DFT results

SnAu in Pm-3m, (110) surface, 7.4 Å film by DFT (PBEsol) => density of states within about 0.2 eV of the Fermi level 0.462 states/eV per atom
V2PtSi2 in P4/mbm, (100) surface, 12.4 Å film by DFT (r2SCAN) (remark: doubtful) => density of states within about 0.2 eV of the Fermi level 0.561 states/eV per atom, spin polarisation near the Fermi level 14.09 %, largest spin moment on one atom 2.215 μB
Co in P6/mmm, no. 191 by hybrid DFT (HSE06) (remark: doubtful: the run may have ended in a false, metastable or unconverged electronic or spin state) => density of states within about 0.2 eV of the Fermi level 0.663 states/eV per atom, spin polarisation near the Fermi level -70.72 %, largest spin moment on one atom 2.150 μB [experiment: Co (P63/mmc): ordered moment 1.71 μB (powder, for Co)]
MoCoGe$_{4}$ (010) surface in Pmc2$_{1}$, no. 26, 16.1 Å thick by hybrid DFT (HSE06) => density of states within about 0.2 eV of the Fermi level 0.456 states/eV per atom
CaGaAl2, (001) film, about 11 Å thick (on the ordered crystal's own axes), with Mg for the outermost Al by DFT (PBEsol) (remark: doubtful) => density of states within about 0.2 eV of the Fermi level 0.355 states/eV per atom
SrLaCoH$_{6}$ (110) surface in F-43m, no. 216, 7.7 Å thick by PBEsol+SOC => density of states within about 0.2 eV of the Fermi level 0.385 states/eV per atom, largest spin moment on one atom 0.302 μB, largest orbital moment on one atom, in size 0.010 μB
MnFe3Ni in I4mm, (110) surface, 3.9 Å film by DFT (PBEsol) (remark: doubtful) => density of states within about 0.2 eV of the Fermi level 1.215 states/eV per atom, spin polarisation near the Fermi level -6.24 %, largest spin moment on one atom 2.697 μB
NiFe2Se4 in C2/m, (110) surface, 9.9 Å film by DFT (r2SCAN) (remark: doubtful) => density of states within about 0.2 eV of the Fermi level 0.421 states/eV per atom, spin polarisation near the Fermi level 41.43 %, largest spin moment on one atom 3.271 μB